First-principles data

At the PBEsol level, HfZrCN [P3m1] shows a V/N of 12.1 Å³ per atom.
According to PBEsol, zinc-blende InP [F-43m] (-1% biaxial strain in the (110) plane) has a V/N of 25.1 Å³ per atom. Measurements on unstrained InP (F-43m) find a volume of 25.41 Å³/atom (diffraction).
At the PBEsol level, CuAu-ordered AlGaN₂ ((001) biaxial strain, ε = -0.5%) shows a V/N of 10.9 Å³ per atom.
According to LDA, fluorite-type SrCl2 [Fm-3m] (+1% biaxial strain in the (001) plane) has a V/N of 26.8 Å³ per atom. As measured, unstrained SrCl2 (Fm-3m) has a volume of 28.23 Å³/atom (diffraction).
According to PBEsol, TiZrN₂ [#129] (2/2 SL) has a V/N of 10.7 Å³ per atom.
At the WC level, L11 NiCu [R-3m] shows a V/N of 10.8 Å³ per atom.
According to MACE-MPA-0 (machine-learned potential), rock-salt YS has a V/N of 21.3 Å³ per atom. In experiments on it, the volume is 20.65 Å³/atom (diffraction).
At the PBE level, cubic ZrC shows a V/N of 13.0 Å³ per atom. Experimentally, it has a volume of 12.98 Å³/atom (298 K, diffraction).
At the PBEsol level, purple plague (AuAl2) [Fm-3m] (+0.8% biaxial strain in the (110) plane) shows a V/N of 18.2 Å³ per atom. When unstrained AuAl2 (Fm-3m) is measured, the volume is 18.00 Å³/atom (diffraction).
According to revTPSS, PbAs2O6 [P-31m] has a V/N of 12.9 Å³ per atom.
At the PBEsol level, B2 AgSc shows a V/N of 19.4 Å³ per atom. Experimentally, AgSc (Pm-3m) has a volume of 19.86 Å³/atom (diffraction).
At the PBEsol level, rock-salt MgS shows a V/N of 17.4 Å³ per atom. Experimentally, it has a volume of 17.61 Å³/atom (diffraction).
At the PET-OMAD-S (machine-learned potential) level, PbMgSeTe [R3m] shows a V/N of 26.9 Å³ per atom.
At the PBEsol level, Cu₂La [#191] ([0001] axis strained uniaxially by +1.6%) shows a V/N of 19.9 Å³ per atom. Experimentally, unstrained Cu2La (P6/mmm) has a volume of 20.76 Å³/atom (diffraction).
According to PET-OMAD-S (machine-learned potential), rutile MgF2 [P42/mnm] (at 3 GPa) has a V/N of 10.7 Å³ per atom. Measurements on MgF2 (P42/mnm) at ambient pressure find a volume of 10.88 Å³/atom (diffraction).
At the WC level, zinc-blende ZnSe [#216] shows a V/N of 22.3 Å³ per atom. When it is measured, the volume is 22.76 Å³/atom (diffraction).
At the rev-vdW-DF2 level, L21 GaPd₂Sc shows a V/N of 16.1 Å³ per atom. When it is measured, the volume is 15.97 Å³/atom (diffraction).
At the PBE level, Si2GeSn [P-4m2] (-0.5% biaxial strain in the (001) plane) shows a V/N of 24.7 Å³ per atom.
According to PBE, CaAl2Si2-type BaCd2As2 [P-3m1] has a V/N of 28.4 Å³ per atom.
At the PBEsol level, CaLi₂GeO₄ [#121] shows a V/N of 10.8 Å³ per atom. In experiments on it, the volume is 10.89 Å³/atom (diffraction).
According to PET-MAD-S 1.6 (machine-learned potential), AlB₃N₄ [#215] has a V/N of 7.0 Å³ per atom.
According to PBEsol, PtZn [#187] has a V/N of 14.3 Å³ per atom. Experiment gives PtZn (P4/mmm) a volume of 14.40 Å³/atom (diffraction).
At the EAM (force field) level, D03 AlCu₃ ((001) biaxial strain, ε = +2.4%) shows a V/N of 11.5 Å³ per atom.
At the PBEsol level, Al₄PAsSb₂ [#121] shows a V/N of 25.3 Å³ per atom.
According to PBEsol, alpha-Ca ((111) biaxial strain, ε = +1%) has a V/N of 41.2 Å³ per atom. In experiments on unstrained Ca (Fm-3m), the volume is 43.34 Å³/atom (diffraction).
At the SevenNet-0 (machine-learned potential) level, L12 Pd₃La [#221] shows a V/N of 19.0 Å³ per atom. Experiment gives it a volume of 18.89 Å³/atom (diffraction).
At the MACE-MPA-0+D3(BJ) (machine-learned potential) level, zinc-blende ZnO ([111] axis strained uniaxially by -4.5%) shows a V/N of 11.9 Å³ per atom. In experiments on unstrained ZnO (P63mc), the volume is 11.90 Å³/atom (293 K, diffraction).
At the PET-OMAD-S (machine-learned potential) level, B₆O [#166] ((0001) biaxial strain, ε = -2%) shows a V/N of 7.0 Å³ per atom. In experiments on unstrained B6O (R-3m), the volume is 7.37 Å³/atom (diffraction).
At the optB88-vdW level, MoTiC [#109] shows a V/N of 13.0 Å³ per atom.
According to PET-OMAD-S (machine-learned potential), SrSi₂ [#166] has a V/N of 24.2 Å³ per atom. Experiment gives SrSi2 (P4332) a volume of 23.26 Å³/atom (diffraction).
According to r2SCAN, CrB-type CaSi [#63] has a V/N of 23.7 Å³ per atom. When it is measured, the volume is 24.22 Å³/atom (diffraction).
According to SevenNet-l3i5 (machine-learned potential), cubic ZnS has a V/N of 20.2 Å³ per atom. Measurements on ZnS (F-43m) find a volume of 20.51 Å³/atom (diffraction).